First-principles data

formula, symmetry, functional, unit-cell parameter a [Å], cell parameter along the b axis [Å], c [Å], experimental value
IrSe2, Pnma, r2SCAN+D4, 21.053, 3.750, 5.955, "a = 20.94, b = 3.74, c = 5.93 Å (diffraction, on the paper's own axes)"